Calculated properties

Calculations on MgSe₄Sn₂Sr (Cmmm, no. 65) (+1.5% biaxial strain parallel to (100)) with DFT (LDA) yield a volume of 25.4 Å³/atom.

With DFT (LDA), we obtain for C4Br6 (C2/m) a volume of 28.5 Å³/atom.

With DFT-HSE06, we obtain for Se₄Ta₅ (I4/m, no. 87) a volume of 18.4 Å³/atom.

In the lab, C4H4N8O2 (P21/c) at ambient pressure shows a volume of 10.03 Å³/atom (153 K, diffraction). With r²SCAN+D4, we obtain for C₄H₄N₈O₂ (P2₁/c, no. 14) (at 1.5 GPa) a volume of 9.2 Å³/atom.

Calculations on Ge₂NbTaZr₂ (Immm, no. 71) (-2.4% biaxial strain parallel to (001)) with DFT-PBEsol yield a volume of 17.5 Å³/atom.

Calculations on wurtzite-stannite copper zinc silicon selenide (+1% biaxial strain parallel to (010)) with DFT-PBEsol yield a volume of 21.0 Å³/atom.

With DFT-PBEsol, we obtain for CrN₃NbTa (P3m1, no. 156) a volume of 9.8 Å³/atom.

With rev-vdW-DF2, we obtain for Ag2MoTe4 (I-42m) a volume of 30.6 Å³/atom.

With DFT-PBEsol, we obtain for Ti3RuPt2Si3 (P3m1) a volume of 16.7 Å³/atom.

Calculations on Ag₄Se₅Si₂Te (Cm, no. 8) with DFT-PBEsol yield a volume of 24.9 Å³/atom.

Calculations on CMnTa (P-62m, no. 189) with TM yield a volume of 10.3 Å³/atom.

With DFT-PBEsol, we obtain for Ge₂Hf₂Ni₄Si₂Zr (Immm, no. 71) a volume of 14.1 Å³/atom.

With PET-OMAD-S (machine-learned potential), we obtain for C₆Hf₂Ta₇ (P1, no. 1) a volume of 12.9 Å³/atom.

Calculations on BaGe₂Mn₂ (I4/mmm, no. 139) (-2% biaxial strain parallel to (001)) with SevenNet-l3i5 (machine-learned potential) yield a volume of 20.7 Å³/atom.

When unstrained Ca3OSn (Pm-3m) is measured, the volume is 22.59 Å³/atom (diffraction). With SevenNet-l3i5 (machine-learned potential), we obtain for cubic antiperovskite Ca₃OSn (+1.5% biaxial strain parallel to (110)) a volume of 23.3 Å³/atom.

Calculations on C5H4N2Se2 (P21/m) with HSE06+D3(BJ) yield a volume of 11.7 Å³/atom.

Calculations on NiAuPd3In (P-6m2) with PET-OMat-S (machine-learned potential) yield a volume of 16.0 Å³/atom.

Experiment gives unstrained MgTe (P63mc) a volume of 32.42 Å³/atom (diffraction). With DFT-PBEsol, we obtain for NiAs-type MgTe (P63/mmc) (-1% uniaxial strain along [1-100]) a volume of 25.7 Å³/atom.

Calculations on Ti6P2O (C2/m) with SevenNet-0 (machine-learned potential) yield a volume of 14.0 Å³/atom.

Calculations on Ca₈Co (Fm-3m, no. 225) (+0.75% [110] uniaxial strain) with PET-OMAD-S (machine-learned potential) yield a volume of 36.6 Å³/atom.

With DFT-r2SCAN, we obtain for AlGa₂InP₄ (I-4, no. 82) a volume of 21.5 Å³/atom.

With MACE-MPA-0+D3(BJ) (machine-learned potential), we obtain for Cu₂O₂SSb₂Se (P4mm, no. 99) a volume of 15.4 Å³/atom.

With DFT-PBEsol, we obtain for Ag₅Br₄F (I4/mmm, no. 139) a volume of 22.6 Å³/atom.

Calculations on Al₃As₂B₃Sb₄ (P3m1, no. 156) (-0.8% biaxial strain parallel to (0001)) with r²SCAN+SOC yield a volume of 21.5 Å³/atom.

Calculations on Pb5SnZnSe7 (R3m) (at 3 GPa) with vdW-DF-C09 yield a volume of 25.9 Å³/atom.

Calculations on Co₃NbV₂ (P4/mmm, no. 123) with DFT-PBEsol yield a volume of 12.2 Å³/atom.

Experiment gives SrPbO3 (Pnma) a volume of 14.54 Å³/atom (diffraction). Calculations on strontium metaplumbate (Pm-3m, no. 221) with DFT-PBEsol yield a volume of 15.2 Å³/atom.

With HSE06+D3(BJ), we obtain for WSSe (R3m) a volume of 17.8 Å³/atom.

In experiments on Li2SiZn (P-3m1), the volume is 16.06 Å³/atom (diffraction). Calculations on Li₂SiZn (F-43m, no. 216) with CAM-B3LYP yield a volume of 13.5 Å³/atom.

Experiment gives unstrained CoPt3 (Pm-3m) a volume of 14.06 Å³/atom (diffraction). Calculations on L12-ordered CoPt₃ (-0.75% [110] uniaxial strain) with DFT-r2SCAN yield a volume of 14.4 Å³/atom.

With HSE06+D3, we obtain for osmium(IV) chloride (Cmmm, no. 65) a volume of 25.2 Å³/atom.

Calculations on S₄ScTl₂Y (P2/m, no. 10) with DFT-r2SCAN yield a volume of 24.8 Å³/atom.